Calculated properties

formula; symmetry; case; theory; remark; result; experiment
BeO2Zn; I-42d, No. 122; (110) surface, 6.0 Å thick film; HSE06@PBE; -; computed direct gap Eg,dir 4.790 eV; -
ordered Mg0.8Zn0.2O; C2/m, No. 12; substitutional Al on the Mg site (site 1 of 2), 1 of 12 replaced; r2SCAN; -; "unit-cell parameter a 9.955 Å; b 2.988 Å; c lattice constant 7.334 Å; average distance from the dopant site to its 6 nearest neighbors 1.969 Å; relative change in mean atomic volume 1.425 %"; -
LuLaTe6; -; Se substituting for Te (next to 1 La and 4 Lu) in a sheet, under +2.4% of biaxial strain in its plane, 16.7% Se; rSCAN; doubtful; N(E) within ~0.4 eV of EF 0.242 states/eV per atom; -
ordered Sc0.5In0.5N; P4/mmm, No. 123; (110) surface, 6.8 Å thick film; rSCAN; -; ionization energy 3.91 eV; -
Ag; Fm-3m; (001) surface, 8.3 Å film; PBE; -; "nearest-neighbor distance averaged over all atoms 2.904 Å; film thickness (nucleus to nucleus) 6.143 Å; shortest interatomic distance d_min 2.904 Å"; -
Se; P3121, No. 152; substitutional Br atom, 1 of 27 replaced; r2SCAN+rVV10; -; "computed largest Eg near the Fermi energy 0.342 eV; computed E_LUMO − E_HOMO 0.000 eV"; undoped Se (P3121): band gap 1.8 eV (0 K)
cuprite (Cu2O); -; (111) surface, 10.0 Å thick film; PBEsol; doubtful: it includes the strain energy of another functional's geometry; γ_surf 0.93 J/m^2; -
MnZn; Pm-3m, No. 221; (110) surface, 4.2 Å thick film; PBE; not the ground state; work function φ 4.45 eV; -
Janus PtSSe; P3m1, No. 156; neutral S monovacancy, simulation box of 27 atoms; GFN1-xTB (tight binding); -; N(E) within ~0.4 eV of EF 0.391 states/eV per atom; -
ordered Mg0.5Zn0.5O; Cm, No. 8; neutral Mg monovacancy (site 2 of 3), simulation box of 36 atoms; PBEsol; -; "mean radial displacement of the defect's first coordination shell (positive outward) 0.238 Å; maximum host-atom displacement 0.339 Å"; -
ClI2K3; P-3m1, No. 164; substitutional S on the I site, 1 of 8 replaced; HSE06; -; "total spin magnetic moment of the cell 1 Bohr magnetons; largest local magnetic moment (spin contribution) 0.512 Bohr magnetons"; -
InNaS2; R-3m, No. 166; -; r2SCAN+D4; -; K0 55 GPa; -
BiGaZr2; Amm2, No. 38; (010) surface, 3.9 Å thick film; PET-OMat-S (machine-learned potential); -; γ_surf 1.29 J/m^2; -
ordered GaSb0.25As0.5P0.25; P-42m, No. 111; -; GW (G₀W₀@PBE); -; computed band gap 0.77 eV; -
Co3Fe4Rh; P4/mmm, No. 123; neutral Rh monovacancy, 32-site supercell, all Δμ = 0 relative to the elemental phases; PET-OMat-S (machine-learned potential); -; defect formation enthalpy ΔHf 1.39 eV; -
AgClGaSb; R3m, No. 160; neutral Ag monovacancy, 28-site supercell, all Δμ = 0 relative to the elemental phases; PET-MAD-S 1.6 (machine-learned potential); -; defect formation enthalpy ΔHf -0.35 eV; -
CsLaS2; R-3m, No. 166; substitutional Cd on the La site, 1 of 7 replaced; PBE; -; "total spin magnetic moment of the cell 1 Bohr magnetons; largest local magnetic moment (spin contribution) 0.154 Bohr magnetons"; -
F4InNa; R-3m, No. 166; -; PBE; -; ε(0) 9.5; -
AlSn3Zr5; P63/mcm, No. 193; -; PET-MAD-S 1.6 (machine-learned potential); -; mean atomic volume 21.5 Å³/atom; volume 21.16 Å³/atom (diffraction)
O5Ta2; Pbam, No. 55; neutral O monovacancy (site 1 of 3), simulation box of 28 atoms; HSE06@PBE; -; "computed largest Eg near the Fermi energy 3.583 eV; computed E_LUMO − E_HOMO 1.108 eV"; undoped O5Ta2 (Amm2): band gap 4.0 eV (powder, diffuse reflectance)
Ca2N; R-3m; (11-20) surface, 7.1 Å film; CHGNet 0.3.0 (machine-learned potential); -; γ_surf 0.48 J/m^2; -
NbO4W; -; slab model of the (100) surface, ~10 Å thick ({110} of the parent tetragonal lattice), outermost O replaced by Se; PBEsol+D3(BJ)-ATM+SOC; -; N(E) within ~0.2 eV of EF 0.523 states/eV per atom; -
Hf3Se5Te; Cm; sheet, 2 layers; optB86b-vdW; doubtful; N(E) within ~0.2 eV of EF 0.092 states/eV per atom; -
Al5Fe2Ni3; C2/m, No. 12; -; PBEsol; -; N(E) within ~0.2 eV of EF 0.504 states/eV per atom; -
FeB-type HfSi; Pnma; neutral Hf interstitial, 32-atom cell, Hf-rich; SCAN; doubtful: it includes the strain energy of another functional's geometry; defect formation enthalpy ΔHf 6.53 eV; -
Ge2LuNbO8; I-4m2, No. 119; -; SevenNet-l3i5 (machine-learned potential); -; K0 188 GPa; -
CdI2-type HfSe2; -; substitutional Bi on the Se site, 1 of 18 replaced; MACE-MPA-0+D3(BJ) (machine-learned potential); -; substitutional energy 2.28 eV; -
ScZnAlO4; R3m; (11-20) surface, 6.4 Å film; PBEsol; -; γ_surf 1.20 J/m^2; -
MgHg2; I4/mmm; -; PBE+D3(BJ); -; "N(E) within ~0.2 eV of EF 0.273 states/eV per atom; average vF 10.49 10⁵ m/s"; -
NiSnTe4Tl2; I-42m, No. 121; -; PET-OMat-S (machine-learned potential); "doubtful: it relaxed to a cell whose proportions differ from the given one's by over 8%; without LO-TO splitting"; maximum zone-center phonon frequency (no LO-TO splitting) 213 cm-1; -
Hg2SSe2Zn; Cm, No. 8; (010) surface, 6.3 Å thick film; PBEsol; -; conduction band minimum below the vacuum level 4.53 eV; -
O2Si; -; slab model of the (001) surface, ca. 9 Å thick, outermost oxygen exchanged for selenium; PBEsol; -; ionization energy 6.48 eV; -